Computed values

Compound  Space group  Case  experiment  Theory  Remark  Result
LiFeC$_2$O$_6$  R$\bar{3}$  -  -  DFT-r2SCAN  not the ground state; doubtful  effective mass of electrons 4.44 m₀
VNi$_3$Se$_4$  P$\bar{4}$2m  -  -  DFT-r2SCAN  -  volume per atom 19 A^3/atom
Mn$_2$RuZnC  P4/mmm  -  -  DFT-PBEsol  not the ground state  volume per atom 11 A^3/atom
Hf$_4$Mn  Ibam  ε$_{biax}$ = +0.5% in the (001) plane  -  DFT-PBEsol  -  density of states within about 0.2 eV of the Fermi energy 1.183 states/eV per atom; spin polarization ratio near the Fermi energy -5.97 %; max. atomic spin moment m$_s$ 0.776 μ_B; ΔE vs. the undeformed cell 0.496 meV atom⁻¹; average in-plane stress (σ$_{xx}$ + σ$_{yy}$)/2 (tensile > 0) 0.824 GPa
Cu$_4$MnTe$_4$  I$\bar{4}$2m  -  -  DFT-r2SCAN  -  elastic stiffness c13 46.55 GPa; elastic stiffness c33 81.59 GPa; elastic stiffness c44 25.86 GPa; max. atomic spin moment m$_s$ 4.124 μ_B; ν$_{VRH}$ 0.335; longitudinal sound velocity v$_l$ (polycrystalline) 3.610 km/s
Zr2WTiTe8  C2/m  -4.5% biaxial strain in the (100) plane  -  DFT (LDA)  -  density of states within about 0.4 eV of the Fermi energy 0.580 states/eV per atom
VCu$_3$  Fm$\bar{3}$m  -  -  rev-vdW-DF2  -  volume per atom 12 A^3/atom
Mg₄Hg₄TeSSe₆  Cm  -  -  MACE-MPA-0 (machine-learned potential)  -  E$_f$ -0.7 eV atom⁻¹
Sc$_6$In$_2$N  Fm$\bar{3}$m  -  -  vdW-DF-cx  -  density of states within about 0.2 eV of the Fermi energy 0.909 states/eV per atom
MgGa$_2$Se$_2$S$_2$  C2  -  -  DFT-HSE06  -  effective mass of electrons 0.20 m₀
C12H12CrO6  R3  at 1 GPa  C12H12CrO6 (R3) at ambient pressure: a = 12.698, c = 6.858 Å (293 K, diffraction)  r2SCAN+D3(BJ)  -  lattice constant a 12.09 Å; c-axis length 6.654 Å; theoretical density 1.799 g cm⁻³; avg. NN distance r$_{NN}$ 1.136 Å; minimum first-shell distance around H 0.987 Å; maximum distance from H to its first-shell neighbors 1.092 Å
Si$_2$C$_3$  Imma  +2.4% (010) biaxial strain, out-of-plane dimension fixed  -  r2SCAN+D3(BJ)  -  avg. NN distance r$_{NN}$ 1.681 Å; minimum first-shell distance around C 1.481 Å; maximum distance from C to its first-shell neighbors 1.545 Å
TiRuSi  P$\bar{6}$2m  -  -  WC  -  density of states within about 0.2 eV of the Fermi energy 0.630 states/eV per atom
SnSi$_4$CGe$_4$  I$\bar{4}$m2  -  -  DFT-r2SCAN  -  lattice constant a 3.815 Å; c-axis length 27.43 Å; theoretical density 4.439 g cm⁻³; avg. NN distance r$_{NN}$ 2.313 Å; minimum first-shell distance around Sn 2.560 Å; maximum distance from Sn to its first-shell neighbors 2.560 Å
HgO  P3221  +1.5% biaxial strain in the (10-10) plane, other dimensions held  -  HSE06+D3  -  avg. NN distance r$_{NN}$ 2.027 Å; minimum first-shell distance around Hg 2.027 Å; maximum distance from Hg to its first-shell neighbors 2.027 Å
tetragonal strontium dicarbide  I4/mmm  -  -  DFT-PBEsol  -  maximum zone-centre vibrational frequency of the computational cell 1861 1/cm; total energy with respect to the P$\bar{1}$ structure (form 1) 1.820 meV atom⁻¹
monoclinic Al$_{8}$GaInAs$_{4}$P$_{6}$  Pm, #6  -  -  PET-MAD-S 1.6 (machine-learned potential)  without LO-TO splitting  maximum zone-center phonon frequency (no LO-TO splitting) 457 1/cm
SnH$_2$F$_2$  C2/c  pressure: 1 GPa  -  r2SCAN+D3(BJ)  doubtful  computed band gap 5.4 eV
Ti2N2O  Cmc21  -  -  DFT-PBEsol  -  volume per atom 16 A^3/atom
cubic hafnium(IV) nitride  I$\bar{4}$3d  ε$_{biax}$ = -3% in the (110) plane  unstrained Hf3N4 (cubic (c-Hf3N4), I-43d): band gap 1.8 eV  GW (G₀W₀@PBEsol)  -  computed minimum direct energy gap 1.625 eV
Cs$_3$SO$_4$H  P$\bar{4}$3m  -  -  DFT-HSE06  -  bulk modulus 19 GPa
Ir7Pb  Fm-3m  -  -  SG4  -  volume per atom 15 A^3/atom
LiF$_5$  I4$_1$/amd  -  -  PET-MAD-S 1.6 (machine-learned potential)  -  E$_f$ -0.8 eV atom⁻¹
LiNbSe$_3$  R$\bar{3}$  -  -  DFT-PBEsol  -  theoretical density 5.222 g cm⁻³; avg. NN distance r$_{NN}$ 2.501 Å; lattice constant a 6.407 Å; c-axis length 18.07 Å; average distance from the Se site to its 4 nearest neighbors 2.607 Å
Au$_4$CuZnGa$_2$  P4/mmm  -  -  DFT-PBEsol  -  E$_f$ -0.2 eV atom⁻¹
HfCdGa2  P4/mmm  on the lattice of HfZnGa2  -  DFT-PBEsol  -  elastic stiffness c13 109.5 GPa; elastic stiffness c33 261.0 GPa; elastic stiffness c44 74.67 GPa; ν$_{VRH}$ 0.297; longitudinal sound velocity v$_l$ (polycrystalline) 4.920 km/s; transverse wave speed c$_T$ in a polycrystalline solid 2.642 km/s
BSiSbN$_4$  R3  -  -  TM  -  effective mass of electrons 0.63 m₀
Tl$_2$Cu$_2$SnSe$_4$  C2/m  -  -  DFT-r2SCAN  -  E$_f$ -0.4 eV atom⁻¹
ZnFe3S4  P-43m  -  -  WC  not the ground state; doubtful  bulk modulus 85 GPa
chalcopyrite AGSe  -  pressure: 1 GPa  AgGaSe2 (I-42d) at ambient pressure: volume 24.26 Å³/atom (diffraction)  DFT-HSE06  -  volume per atom 25 A^3/atom
Li$_2$MgSiS$_4$  I$\bar{4}$  +2% (001) biaxial strain, out-of-plane dimension fixed  -  DFT-PBEsol  -  effective mass of electrons 0.51 m₀
Ba2PbBr3I3  P-62c  -  -  DFT-r2SCAN  -  volume per atom 36 A^3/atom